DFT results

| Compound | Symmetry | System | Theory | Calculated direct gap E_g,dir [eV] | measured |
|---|---|---|---|---|---|
| SrAlSiH | P3m1, no. 156 | (0001) in-plane biaxial strain of -1.5% | DFT-PBE | 1.472 | - |
| zinc-blende InP | F-43m | - | r2SCANh | 1.601 | band gap = 1.42 eV (zincblende, 0 K) |
| MgHgS2 | P-4m2 | - | GW (G0W0 from PBE) | 1.982 | - |
| MgIn2GeN4 | I-4, no. 82 | - | DFT (r2SCAN) | 1.298 | - |
| rock-salt CaSe | Fm-3m | - | PBE+D3 | 2.986 | smallest direct gap = 4.9 eV (at an unstated temperature) |
| HgZn2Te3 | I-4m2 | - | HSE06@PBE | 1.296 | - |
| hexagonal cadmium telluride | - | - | DFT-PBE | 0.779 | CdTe (P63mc): band gap = 1.47 eV (film, UV-Vis absorption) |
| antifluorite Li2S | Fm-3m | at 15 GPa | HSE06@PBE | 6.255 | - |